{"formula": "Re2C", "sg": "P63/mmc", "xc": "vdW-DF2", "formation energy from the elements [eV atom⁻¹]": 0.09}
{"formula": "tolbachite (cupric chloride)", "sg": "C2/m", "xc": "revTPSS", "remark": "it relaxed far from the starting structure", "lattice constant a [angstrom]": 6.988, "unit cell dimension b [angstrom]": 3.295, "c lattice constant [angstrom]": 8.657, "∠(a, c) [°]": 121.42, "expt.": "a = 6.897, b = 3.296, c = 6.816 Å (monoclinic layered, 293 K, x-ray powder diffraction, on the paper's own axes)"}
{"formula": "LaCu2", "sg": "P6/mmm", "xc": "r2SCANh", "lattice constant a [angstrom]": 4.315, "c lattice constant [angstrom]": 3.861, "expt.": "a = 4.345, c = 3.819 Å (diffraction)"}
{"formula": "β-sodium ferrite", "xc": "revTPSS", "local spin moment on Fe [μB]": 3.33, "expt.": "ordered moment 4.2 μB (β, for Fe, 290 K)"}
{"formula": "ScPd", "sg": "Pm-3m", "xc": "vdW-DF-cx", "cell volume per atom [Å³ per atom]": 17.5, "expt.": "volume 17.69 Å³/atom (diffraction)"}
{"formula": "TbVO4", "sg": "I41/amd", "xc": "vdW-DF-cx", "formation energy from the elements [eV atom⁻¹]": -3.15}
{"formula": "CdI2-type TiCl2", "sg": "P-3m1", "xc": "HSE06+D3", "remark": "it relaxed far from the starting structure", "calculated minimum direct band gap [eV]": 2.66}
{"formula": "Mg3Al2Si3O12 garnet", "xc": "HSEsol", "C33 [GPa]": 310, "C44 [GPa]": 94.3, "C66 [GPa]": 94.3, "expt.": "C44 91.6 GPa (pyrope, garnet, single crystal, 298 K)"}
{"formula": "chromium trifluoride", "sg": "R-3c", "xc": "rVV10", "lattice constant a [angstrom]": 4.927, "c lattice constant [angstrom]": 13.407, "expt.": "a = 4.986, c = 13.214 Å (time-of-flight neutron powder diffraction)"}
{"formula": "NaSb", "sg": "P2_1/c", "xc": "HSE06+D3", "calculated E_gap [eV]": 0.98, "expt.": "band gap 0.82 eV"}
{"formula": "silver indium ditelluride", "sg": "I-42d", "xc": "r2SCAN+rVV10, corrected for spin-orbit coupling", "calculated E_gap [eV]": 0.37, "expt.": "band gap 1.03 eV"}
{"formula": "EuCdGeSe4", "sg": "Ama2", "xc": "r2SCAN meta-GGA", "binding energy per atom relative to free atoms [eV atom⁻¹]": 3.50}
{"formula": "Ti2GaN", "sg": "P6_3/mmc", "xc": "BEEF-vdW", "lattice constant a [angstrom]": 3.015, "c lattice constant [angstrom]": 13.362, "expt.": "a = 3, c = 13.3 Å"}
{"formula": "Pd3Si", "sg": "Pnma", "xc": "AM05", "formation energy from the elements [eV atom⁻¹]": -0.67, "expt.": "formation enthalpy -252.3 kJ/mol, or -0.65373 eV/atom"}
{"formula": "triclinic zinc molybdenum oxide", "xc": "revPBE", "electronic contribution to the dielectric constant": 3.49}
{"formula": "forsterite (Mg2SiO4)", "sg": "Pnma", "xc": "vdW-DF2", "formation energy from the elements [eV atom⁻¹]": -3.11, "expt.": "formation enthalpy -2177 kJ/mol (forsterite, 298.15 K)"}
{"formula": "θ-CuAl2", "sg": "I4/mcm", "xc": "DFT-LDA", "C33 [GPa]": 202, "C44 [GPa]": 30.9, "C66 [GPa]": 51.1}
{"formula": "livingstonite (HgSb4S8)", "xc": "MS2", "calculated minimum direct band gap [eV]": 1.52}
{"formula": "trirutile-type magnesium ditantalate", "xc": "PBE+D3", "electronic contribution to the dielectric constant": 5.07}
{"formula": "strontium selenate", "sg": "P2_1/c", "xc": "RPBE", "cell volume per atom [Å³ per atom]": 16.2, "expt.": "volume 14.52 Å³/atom (diffraction)"}
{"formula": "perovskite gadolinium manganite", "xc": "r2SCAN0", "local spin moment on Gd [μB]": 6.90, "local spin moment on Mn [μB]": 3.34}
{"formula": "cristobalite-type boron orthophosphate", "xc": "r2SCAN meta-GGA", "ε(0)": 4.8}
{"formula": "vanadium trichloride", "sg": "R-3", "xc": "rVV10", "formation energy from the elements [eV atom⁻¹]": -1.46, "expt.": "formation enthalpy -580.8 kJ/mol (298 K, standard value quoted from the CRC Handbook)"}
{"formula": "GdPdBi", "sg": "F-43m", "xc": "vdW-DF-cx", "effective isotropic shear modulus μ [GPa]": 39.0, "E (polycrystalline average) [GPa]": 102, "orientation-averaged Poisson's ratio": 0.301, "C11 [GPa]": 138, "C12 [GPa]": 58.6, "C13 [GPa]": 58.6, "expt.": "Young's modulus 102 GPa (half-Heusler, polycrystal, spark plasma sintered, PEM)"}
{"formula": "Ba2B10O17", "sg": "P-1", "case": "on the r2SCAN structure", "xc": "G₀W₀@r2SCAN", "calculated minimum direct band gap [eV]": 9.11}
{"formula": "GdRh2", "sg": "Fd-3m", "xc": "r2SCAN meta-GGA", "formation energy from the elements [eV atom⁻¹]": -0.72, "expt.": "formation enthalpy -196.2 kJ/mol (powder, direct synthesis calorimetry)"}
{"formula": "K2ReH9", "sg": "P-62m", "case": "on the r2SCAN structure", "xc": "HISS", "calculated minimum direct band gap [eV]": 7.06}
{"formula": "double perovskite Ba2EuSbO6", "case": "on the r2SCAN+D3 structure", "xc": "HSE06 hybrid DFT", "remark": "on the structure from r²SCAN+D3, of the electrons alone, at long wavelengths", "refractive index n": 1.97, "optical birefringence": 0.000}
{"formula": "pyrite-type nickel disulphide", "sg": "Pa-3", "xc": "PBE0", "calculated E_gap [eV]": 3.04, "expt.": "band gap 0.3 eV (vaesite, 300 K, approximate value)"}
{"formula": "A15 Mo3Ga", "sg": "Pm-3n", "xc": "optB86b-vdW", "cell volume per atom [Å³ per atom]": 15.1, "expt.": "volume 15.05 Å³/atom (45 K, diffraction)"}
{"formula": "C15 ZrFe2", "sg": "Fd-3m", "xc": "RPBE", "formation energy from the elements [eV atom⁻¹]": -0.28, "expt.": "formation enthalpy -75 kJ/mol"}
{"formula": "rock salt lead(II) telluride", "sg": "Fm-3m", "xc": "r2SCAN+D3", "calculated minimum direct band gap [eV]": 1.05, "expt.": "smallest direct gap 0.32 eV (rocksalt, 300 K, direct)"}